Simulation summary

CoRuSb2Si2 (R3m) was studied in GGA-PBEsol, where its volume equals 17.1 Å³/atom.

O3PbV (P4mm) was studied in GGA-PBEsol, where its lattice constant a equals 3.751 Å, its lattice constant c equals 4.741 Å, its density equals 7.621 g/cm³ and its mean distance to the nearest neighbour equals 1.929 Å. In the lab, it shows a = 3.798, c = 4.662 Å (single crystal, single-crystal X-ray diffraction).

GeSi3O8 (P312) was studied in GGA-PBE, where its calculated smallest direct gap equals 4.787 eV.

Within r²SCAN, TiW (P4/mmm) is found to have a volume of 16.5 Å³/atom.